YInGeMoS8 in I-4m2 was studied in PBEsol, where its lattice constant a equals 8.651 Å, its lattice constant c equals 7.644 Å, its density equals 3.650 g/cm³ and its mean distance to the nearest neighbour equals 2.292 Å.
Ba2ZrTiO6 in P4/mmm (+3% [110] uniaxial strain) was studied in r2SCAN, where its hole mass (harmonic mean over directions) equals 1.339 m_e, its energy relative to the unstrained cell equals 9.518 meV/atom and its uniaxial stress, positive in tension equals 7.580 GPa.
Within PBE0, SnSiO4 in F-43m is found to have a theoretical smallest direct gap of 5.459 eV.
Al4P2AsSb in Pmm2 (-2% [010] uniaxial strain) was studied in GFN1-xTB (tight binding), where its volume equals 22.0 Å³/atom.
Li2MgSn in P63/mmc (at the lattice parameters of Li2MgPb) was studied in PBEsol, where its shear modulus (Hill average) equals 21.94 GPa, its Young's modulus (Hill average) equals 52.10 GPa, its elastic constant C11 equals 77.52 GPa, its elastic constant C12 equals 26.61 GPa, its elastic constant C13 equals -1.09 GPa and its elastic constant C33 equals 56.83 GPa.
Within PBE+U, FeTa2VO8 in Imm2 is found to have a lattice constant a of 6.690 Å, a lattice constant b of 6.695 Å and a lattice constant c of 6.158 Å.
NiCu in Amm2 was studied in PBEsol (remark: doubtful), where its density of states within about 0.4 eV of the Fermi level equals 0.938 states/eV per atom.
PtS in P42/mmc (-2% biaxial strain in the (001) plane) was studied in GFN1-xTB (tight binding) (remark: doubtful: it relaxed to a cell whose proportions differ from the given one's by over 8%), where its lowest optical phonon at the zone centre (negative if imaginary) equals 74.28 cm⁻¹.
MnPdPtNi in Pmmm was studied in LAK, where its density of states at the Fermi level equals 0.433 states/eV per atom, its mean Fermi velocity equals 5.147 10⁵ m/s, its spin polarisation near the Fermi level equals -36.38 % and its largest spin moment on one atom equals 3.995 μB.
MgIn2GeO6 in P-6m2 was studied in MACE-MPA-0 (machine-learned potential), where its elastic constant C44 equals 70.28 GPa.
BaCaHf2O6 in P4/mmm was studied in SevenNet-l3i5 (machine-learned potential), where its elastic constant C44 equals 65.72 GPa, its Poisson's ratio (Hill average) equals 0.270, its longitudinal speed of sound in a polycrystal equals 6.188 km/s, its transverse speed of sound in a polycrystal equals 3.474 km/s and its elastic Debye temperature equals 474.0 K.
Within PET-OMat-S (machine-learned potential), Na2MgSn in P63/mmc ((0001)-plane biaxial strain: +3%) is found to have a volume of 29.5 Å³/atom. In experiments on unstrained Na2MgSn (P63/mmc), the volume is 27.85 Å³/atom (293 K, diffraction).
An ultrathin sheet of MoTe2 was studied in LDA, where its work function equals 4.82 eV.
A sheet of FeOCl was studied in PBEsol (remark: doubtful: the cells may be in different spin or electronic states, so their differences needn't come from the stated change), where its mean distance to the nearest neighbour equals 2.053 Å, its height between the outermost atoms equals 5.139 Å, its lattice constant a equals 3.227 Å, its lattice constant b equals 3.753 Å and its mean distance from the Fe site to its 4 nearest neighbours equals 2.023 Å.
SrHfC3N6 in R3 ([0001]–[1-100] shear strain: +0.75%) was studied in PBE0@PBE, where its theoretical band gap equals 5.70 eV.
Ni4AuCuSn2 in R-3m (+4.5% biaxial strain in (0001), no Poisson relaxation) was studied in PET-OMat-S (machine-learned potential), where its energy relative to the unstrained cell equals 52.46 meV/atom and its mean in-plane stress, positive in tension equals 11.69 GPa.